DFT results

| Compound | Symmetry | System | Method | Remark | Highest optical phonon frequency at Γ [cm^-1] | experiment |
|---|---|---|---|---|---|---|
| delafossite CuInO2 | - | [11-20], [1-100] shear strain component = +1.2% | hybrid DFT (HSE06) | without LO-TO splitting | 675 | unstrained CuInO2 (3-layer polytype, R-3m): highest zone-centre phonon = 678 cm⁻¹ (powder, Raman) |
| Na2MgGeTe4 | I-4 | - | DFT (r2SCAN) | doubtful: it relaxed to a cell whose proportions differ from the given one's by over 8%; without LO-TO splitting | 269 | - |
| CdSnSe2 | P4/mmm | - | DFT-PBEsol | without LO-TO splitting | 129 | - |
| Mg3NBi | Pm-3m | at p = 20 GPa | DFT (r2SCAN) | without LO-TO splitting | 602 | - |
| VIr | Pmma | - | PET-OMAD-S (machine-learned potential) | without LO-TO splitting | 258 | - |
| VTiSiC3 | P3m1 | - | DFT (r2SCAN) | without LO-TO splitting | 791 | - |
| BiGaF6 | R-3 | (11-20) biaxial strain, ε = -0.5% | PBE0+SOC | without LO-TO splitting | 602 | - |
| Zr3PdPt2Zn3In3 | Imm2 | at p = 20 GPa | DFT-PBEsol | without LO-TO splitting | 252 | - |
| Al2CN2O2 | P6_3/mmc | - | SevenNet-l3i5 (machine-learned potential) | without LO-TO splitting | 2390 | - |
| GaB2N2P | I-4m2 | (001) biaxial strain, ε = -1.2% | DFT-PBEsol | without LO-TO splitting | 942 | - |
| Ti4Al3 | P6/mmm | [1-100], [0001] shear strain component = +3% | MACE-MPA-0 (machine-learned potential) | without LO-TO splitting | 414 | - |
| Nb5Mo | Cmmm | - | hybrid DFT (HSE06) | doubtful: it relaxed to a cell whose proportions differ from the given one's by over 8%; without LO-TO splitting | 245 | - |
| MgBi2ZrO6 | R-3 | - | MACE-MPA-0 (machine-learned potential) | without LO-TO splitting | 643 | - |
| NiSiO3 | R-3 | ε_[0001] = -1.5%, uniaxial | hybrid DFT (HSE06) | without LO-TO splitting | 812 | - |
| InSiS3 | P-31m | - | vdW-DF3-opt2 | without LO-TO splitting | 565 | - |
| BaAgGa3 | I4mm | +2.4% biaxial strain in the (001) plane | hybrid DFT (HSE06) | without LO-TO splitting | 167 | - |